DFT results

Task: estimate the HSE result for Sc₄As₂Se₃ (C2/m) (+3% axial strain in the [010] direction).
Answer: calculated smallest direct gap 1.216 eV, E_strain 6.506 meV atom⁻¹ and applied uniaxial stress (σ > 0 for tension) 3.008 GPa

Q: What does GGA-PBEsol give for CuV2O6 (P-1) (-1.6% biaxial strain in the (001) plane)?
A: The maximum spin magnetic moment on a single atom is 0.562 Bohr magnetons, the E_strain is 2.357 meV atom⁻¹ and the average in-plane normal stress (+ tensile, − compressive) is -1.796 GPa.
Experiment gives CuV2O6 (P-1) an ordered moment of 0.72 μB (for Cu, assuming one of two possible magnetic structures, extrapolated to 0 K, by neutron diffraction, on a powder).